Computed values

We ran GGA-PBE on rock-salt SnSe in #225 and found that its mean atomic volume is 27.8 Å³/atom. Measurements on it find a volume of 27.27 Å³/atom (diffraction). We ran GGA-PBE on InGa6Sb7 in #160 (uniaxially strained by +1% along [11-20]) and found that its mean atomic volume is 31.1 Å³/atom. We ran GGA-PBEsol on CoNiGeS4 in Cm and found that its mean atomic volume is 16.3 Å³/atom. When CsAu3O2 in #164 (-2.25% isotropic strain within the (10-10) plane) is calculated with GGA-PBE, the mean atomic volume is 28.3 Å³/atom.